## orthorhombic MgZn<sub>2</sub>O<sub>3</sub> (space group Imm2)
PBEsol results
frequency of the lowest Γ-point optical mode (negative values denote imaginary frequencies): 114.1 cm-1
orientation-averaged phonon thermal conductivity at 300 K: 31.81 W/m-K
average κ<sub>L</sub> at 300 K (isotopically pure): 34.40 W/m-K

## Cd3Hg3S2Se4 (space group P3m1)
Stillinger-Weber (force field) results
C<sub>44</sub>: 23.96 GPa
polycrystalline Poisson's ratio ν (Hill average): 0.295
polycrystalline P-wave velocity: 3.682 km s⁻¹
transverse acoustic velocity v<sub>T</sub> in polycrystalline form: 1.984 km s⁻¹
θ<sub>D</sub>^el: 220.1 K

## rhombohedral BaCoF<sub>6</sub> (space group R-3m)
r2SCAN results
frequency of the lowest Γ-point optical mode (negative values denote imaginary frequencies): -37.66 cm-1

## orthorhombic ordered Zn<sub>0.25</sub>Cd<sub>0.75</sub>O (space group Pmmm)
HSEsol results
calculated band gap E<sub>g</sub>: 0.88 eV
observed: Zn0.25Cd0.75O (alloy, Fm-3m): optical gap 2.8 eV

## Pb5SnTe6 (space group C2/m)
PET-MAD-S 1.6 (machine-learned potential) results
B<sub>0</sub>: 38 GPa

## orthorhombic ordered Ga<sub>1.5</sub>Al<sub>0.5</sub>P<sub>0.5</sub>As<sub>0.5</sub>Bi (space group Pmm2)
HSE06 results
calculated band gap E<sub>g</sub>: 0.00 eV

## ScSnIO6 (space group P312), +2.4% biaxial strain in the (0001) plane, other dimensions held
PBEsol results
frequency of the lowest Γ-point optical mode (negative values denote imaginary frequencies): 33.94 cm-1

## monoclinic ordered SnPtS<sub>1.5</sub>Se<sub>2.5</sub> (space group Pm)
r²SCAN+rVV10 results
Voigt–Reuss–Hill shear modulus: 21.96 GPa
Hill Young's modulus E<sub>H</sub>: 54.55 GPa
polycrystalline Poisson's ratio ν (Hill average): 0.242

## trigonal TaTi<sub>5</sub>C<sub>4</sub>Si<sub>2</sub> (space group P3m1)
r2SCAN results
phonon-limited basal-plane resistivity at 300 K: 25.82 μΩ·cm
phonon-limited resistivity along the c axis at 300 K: 44.46 μΩ·cm
electron-phonon coupling strength λ: 0.471
electronic MFP λ<sub>e</sub> (T = 300 K): 6.430 nm

## tetragonal LaNiPdAs<sub>2</sub> (space group I-4m2), (110) plane strained biaxially by +1.5%
HISS results
calculated band gap E<sub>g</sub>: 0.00 eV

## HfRuFe4 (space group F-43m)
MACE-MPA-0 (machine-learned potential) results
polycrystalline P-wave velocity: 5.100 km s⁻¹
transverse acoustic velocity v<sub>T</sub> in polycrystalline form: 2.732 km s⁻¹
θ<sub>D</sub>^el: 382.0 K

## monoclinic ZnSbO<sub>2</sub>I (space group P2<sub>1</sub>/m)
HSE06 results
remark: doubtful: it relaxed to a cell whose proportions differ from the given one's by over 8%; without LO-TO splitting
highest-frequency Γ mode without LO–TO splitting: 642 cm-1